DFT results

| Compound | Space group | System | experiment | Functional | Result |
|---|---|---|---|---|---|
| CsWO4H | P21/c | - | - | PBEsol | theoretical Eg 3.36 eV |
| CuMgScAsP | P3m1 | - | - | r2SCAN | atomic volume 18.1 Å3/atom |
| CsF | P63/mmc | temperature: 300 | - | PET-OMAD, anharmonic (SCPH) (on a structure that the potential relaxed and DFT didn't) | static ω_min in the supercell (SCPH, ML potential, T = 300 K) 15 cm-1; static frequency of the softest cell-doubling mode at 300 K (SCPH, machine-learned potential) 15 cm-1; degree of anharmonicity σ at 300 K from SCPH with a machine-learning potential 0.44; MLIP-based SCPH lattice vibrational free energy at 300 K -64.6 meV per atom; dynamical stabilization temperature (SCPH, machine-learned potential) 0.0 K |
| AuLaSb2 | P4/nmm | - | band gap 0 eV (a metal, no gap) | r²SCAN+rVV10 | theoretical Eg 0.00 eV |
| AuRbI2Br2 | P21/c | - | - | r²SCAN+rVV10 | electron effective mass m* 2.58 m_e |
| Li2Hg | P6/mmm | - | - | r²SCAN, from the optical spectrum | free-carrier plasma frequency ωp 7.14 eV |
| Tl2Pb2Ge2O7 | P-3m1 | - | - | DD-r²SCANH with spin-orbit coupling | excess of the smallest direct bandgap over the fundamental bandgap at the DD-r2SCANH level 0.06 eV |
| ZrRu3C | Pm-3m | - | - | r2SCAN | crystallographic density Dx 9.99 g/cm3; energy above the convex hull of competing phases 30 meV per atom; E_coh 6.81 eV/atom; density of states at the Fermi level 0.27 per eV per atom |
| CaTe2Br | P-3m1 | - | - | r²SCAN+rVV10 | crystallographic density Dx 4.83 g/cm3; energy above the convex hull of competing phases 120 meV per atom; E_coh 3.40 eV/atom |
| AlRh2Si | Fm-3m | - | - | r2SCAN | theoretical Eg 0.00 eV |
| BeSc3C4 | Immm | - | - | r2SCAN | atomic volume 11.0 Å3/atom |
| Co2SmB2 | I4/mmm | - | - | PBEsol, Reuss's bound at 300 K | bulk modulus in the Reuss approximation at 300 K calculated with the PBEsol functional 145 GPa |
| La3B6O10H9 | Pm | - | - | HSE06 | formation energy -1.80 eV/atom |
| YS2 | P4/nmm | - | - | r2SCAN | net magnetic moment μ 0.00 μB per atom |
| BeOs2Cr | Fm-3m | - | - | time-dependent LDA | energy of the dominant peak in the electron energy-loss spectrum from time-dependent DFT 28.9 eV |
| BeSiN2 | P-4m2 | - | BeSiN2 (Pna21): volume 8.36 Å³/atom (diffraction) | r2SCAN | atomic volume 8.3 Å3/atom |